First-principles data

Crystal  Space group  System  Method  Remark  Result  experimental value
Y-Fe-Ga compound Y3FeGa5  P-62m, No. 189  -  SevenNet-l3i5 (machine-learned potential)  -  lowest optical phonon at the zone centre (negative if imaginary) 77.35 cm⁻¹  -
lanthanum ferrite  P4/mbm, No. 127  -  DFT-HSE06  doubtful: it includes the strain energy of another functional's geometry  formation energy -2.65 eV per atom  LaFeO3 (Pnma): formation enthalpy = -1351 kJ/mol (compiled experimental thermochemistry)
Mn-Pd-In-Sn compound Mn2Pd4InSn  R-3m, No. 166  alternating spin-up and spin-down (10-10) planes  BEEF-vdW  -  volume 17.0 Å³ per atom  -
cadmium zinc telluride CdZnTe2  R3m, No. 160  -1% (0001) biaxial strain  optB88-vdW  without LO-TO splitting  highest zone-center phonon frequency 172 cm⁻¹  -
Co-Au-Sn compound Co9AuSn2  P-3m1, No. 164  -  DFT-r2SCAN  doubtful: it includes the strain energy of another functional's geometry  formation energy 0.17 eV per atom  -
calcium bismuth hafnium oxide CaBi2HfO6  P-6m2, No. 187  -  mBEEF  doubtful  hole mass (harmonic mean over directions) 2.993 m_e  -
silver gold iodide AgAuI4  C2/m, No. 12  -  PET-MAD-S 1.6+D3(BJ) (machine-learned potential)  -  volume 38.2 Å³ per atom  -
Mn-Ru-Ga compound MnRu2Ga  R-3m, No. 166  +1.5% equibiaxial strain in (10-10), other strain components zero  DFT-r2SCAN  -  net magnetic moment 0.00 μB per atom  -
BeCd2Se2Te  P3m1, No. 156  -  DFT-PBEsol  -  formation energy -0.49 eV per atom  -
lanthanum yttrium scandium oxide La2YScO6  P-6m2, No. 187  -  MS2  -  calculated smallest direct gap 1.862 eV  -
Al-Mo compound AlMo5  Cmmm, No. 65  -0.75% (010) biaxial strain  DFT-PBEsol  -  volume 15.1 Å³ per atom  -
tetragonal perovskite barium titanate  -  [110] axis strained uniaxially by +1.2%  DFT (LDA)  -  volume 12.4 Å³ per atom  unstrained BaTiO3 (P4mm): volume = 12.81 Å³/atom (298 K, diffraction)
Ir-Sn compound IrSn2  Fm-3m, No. 225  +0.75% (110) biaxial strain  DFT-r2SCAN  -  density 10.97 g/cm³; mean distance to the nearest neighbour 2.757 Å; shortest distance from Ir to its first shell of neighbours 2.757 Å; longest distance from Ir to its first shell of neighbours 2.772 Å; strain normal to the (110) plane -1.012 %  -
Y2S2Se  Immm, No. 71  -  DFT-r2SCAN  -  calculated band gap 2.26 eV  -
pyrochlore Bi2Sn2O7  Fd-3m  +2% biaxial strain in the (110) plane  HLE16  -  mean electron effective mass 4.80 electron masses  -
vanadium monoxide  F-43m, No. 216  -  N12  not the ground state; doubtful  volume 11.3 Å³ per atom  VO (Fm-3m): volume = 8.74 Å³/atom (diffraction)
NpCl3  P63/m  +1% uniaxial strain along [0001]  DFT-PBEsol  doubtful: the gap is so narrow that the bands may be crossed or inverted  calculated band gap 0.08 eV  -
TiZr3SSe7  P3m1, No. 156  +1.2% (0001) biaxial strain  DFT-r2SCAN  -  calculated band gap 0.40 eV  -
C3H4I2O2  P21/c  at 1.5 GPa  DFT (LDA)  -  hole mass (harmonic mean over directions) 1.739 m_e  -
WMo3SSe7  Pm, No. 6  -  r2SCAN+D3(BJ)  -  formation energy -0.75 eV per atom  -
indium gallium magnesium selenide InGaMgSe4  R3m, No. 160  -  DFT-r2SCAN  -  shear modulus (Hill average) 17.74 GPa; Young's modulus (Hill average) 46.38 GPa; elastic constant C11 81.78 GPa; elastic constant C12 36.07 GPa; elastic constant C13 21.58 GPa; elastic constant C33 52.64 GPa  -
hafnium tin platinum sulfide HfSnPt2S8  C2/c, No. 15  -  LAK  doubtful: it includes the strain energy of another functional's geometry  formation energy -0.79 eV per atom  -
In4Al3P4Bi3  R3m, No. 160  -  DFT-r2SCAN  -  density 5.422 g/cm³; mean distance to the nearest neighbour 2.545 Å; lattice constant a 4.297 Å; lattice constant c 74.17 Å; mean distance from the Bi site to its 4 nearest neighbours 2.754 Å  -
Hf2ZrSiO8  P-42m, No. 111  lattice parameters set to Hf2ZrTiO8 values  DFT-r2SCAN  -  mean distance to the nearest neighbour 1.907 Å; mean distance from the Si site to its 4 nearest neighbours 1.681 Å  -